First-principles data

We ran PBE on a Zr_{Ta} center (next to 10 Al and 2 Ta) in Ta₃Al₅ (No. 47) (doped with 8.33% zirconium and biaxially strained by +1.2% in the (010) plane) and found that its unit-cell parameter a is 3.909 Å, its unit-cell parameter b is 4.062 Å, its lattice parameter c is 8.397 Å, its average distance from the impurity site to the 12 nearest atoms is 2.908 Å and its volume change per atom is 0.614 %.
When tetragonal SiS2 (I-42d) is calculated with PBE, the unit-cell parameter a is 5.641 Å and the lattice parameter c is 8.727 Å. Measurements on it find a = 5.42, c = 8.718 Å (X-ray diffraction).
We ran PBEsol on a Ge_{Sn} center (next to 3 Au and 3 Cu) in AuCu₃Sn₄ (No. 164) (25% Ge-doped) and found that its unit-cell parameter a is 4.097 Å, its lattice parameter c is 10.19 Å, its average distance from the impurity site to the 6 nearest atoms is 2.685 Å and its volume change per atom is -3.996 %.
When a Ti_{Nb} center in Ta₂NbC₂Si (No. 107) (1 out of 5) is calculated with PBE, the unit-cell parameter a is 3.080 Å, the lattice parameter c is 17.78 Å, the average distance from the impurity site to the 5 nearest atoms is 2.152 Å and the volume change per atom is -0.582 %.
We ran r2SCAN on Hf3Zr2N5 (C2/m) and found that its unit-cell parameter a is 5.551 Å, its unit-cell parameter b is 3.205 Å and its lattice parameter c is 13.32 Å.
When Na₄SeSO₈ (No. 22) is calculated with r2SCAN, the unit-cell parameter a is 5.986 Å, the unit-cell parameter b is 9.914 Å and the lattice parameter c is 12.41 Å.
We ran PBEsol on Rh3Pb2Se2 (R-3m) and found that its unit-cell parameter a is 5.722 Å and its lattice parameter c is 14.39 Å. When it is measured, a = 5.721 Å (293 K, X-ray diffraction).
We ran PBE+D3(BJ) on Bi substituting for Sn in HfSnS2Se2 (P3m1) (1 in 4) and found that its unit-cell parameter a is 3.730 Å, its lattice parameter c is 11.90 Å, its average distance from the impurity site to the 6 nearest atoms is 2.763 Å and its volume change per atom is 1.659 %.
We ran PBE on Pb₄SnS₅ (No. 139) and found that its unit-cell parameter a is 4.224 Å, its lattice parameter c is 29.92 Å, its mass density is 6.892 g cm⁻³, its average nearest-neighbor distance ⟨dNN⟩ is 2.963 Å and its shortest interatomic distance is 2.928 Å.
We ran PBE on a Ga_{Si} center in alpha-WSi₂ (1 out of 18) and found that its unit-cell parameter a is 3.230 Å, its lattice parameter c is 7.908 Å, its average distance from the impurity site to the 10 nearest atoms is 2.660 Å and its volume change per atom is 0.695 %.
We ran PBEsol on a sheet of SnO and found that its unit-cell parameter a is 3.769 Å and its thickness t measured between outermost atomic centres is 2.351 Å.
When a P_{S} center in vysotskite (PdS) (No. 84) (1 out of 16) is calculated with PBE, the unit-cell parameter a is 6.501 Å, the lattice parameter c is 6.722 Å, the average distance from the impurity site to the 4 nearest atoms is 2.323 Å and the volume change per atom is 0.029 %.